Computed values

Q: What does HSE06 hybrid DFT give for Ag<sub>5</sub>Co<sub>2</sub>S<sub>4</sub>Br (#44)?
A: The net magnetization is 0.00 μ_B/atom.

In experiments on BaMn2Ge2 (I4/mmm), the ordered moment is 3.6 μB (for Mn, 2 K, neutron diffraction).
Q: What does vdW-DF2 give for BaMn<sub>2</sub>Ge<sub>2</sub> (#139) (antiferromagnetic order between adjacent (001) planes)?
A: The density of states within about 0.4 eV of the Fermi energy is 0.777 states/eV per atom, the largest single-site spin moment (m<sub>max</sub>) is 2.388 μB and the energy relative to the FM-initialized state is -6.41 meV per Mn atom.

Q: What does r2SCAN meta-GGA give for TaCoNi<sub>2</sub>Al<sub>4</sub> (#123)?
A: The average volume per atom is 13.1 A^3/atom.

Q: What does HSEsol give for Ba<sub>2</sub>ScBiO<sub>6</sub> (#148) (constrained to the Pb<sub>2</sub>ScBiO<sub>6</sub> lattice)?
A: The computed minimum direct band gap is 3.925 eV.

Q: What does r2SCAN meta-GGA give for ordered Ca2AsBr0.5I0.5 (R-3m, no. 166)?
A: The orientationally averaged effective hole mass (harmonic average) is 0.651 m0, the polycrystalline shear modulus in the Voigt-Reuss-Hill approximation is 21.49 GPa, the Hill Young's modulus E<sub>H</sub> is 53.34 GPa, the c<sub>11</sub> is 72.50 GPa and the c<sub>12</sub> is 21.01 GPa.

Q: What does DFT (PBEsol) give for BaCa2CuSi2O8 (P-3m1)?
A: The power reflection coefficient at 589 nm is 10.56 %, the real refractive index (589 nm) is 1.917, the imaginary part of the refractive index at 589 nm is 0.253, the real refractive index (193 nm) is 2.470 and the imaginary part of the refractive index at 193 nm is 0.597.

Q: What does r²SCAN+SOC give for Mg<sub>6</sub>Te<sub>5</sub>Se (#12)?
A: The average volume per atom is 25.4 A^3/atom.

Task: estimate the r²SCAN+D3(BJ) result for WVS4 (Cm) (on the lattice of WMoS4).
Answer: mean NN distance 2.359 Å and mean V-site bond distance (CN = 6) 2.355 Å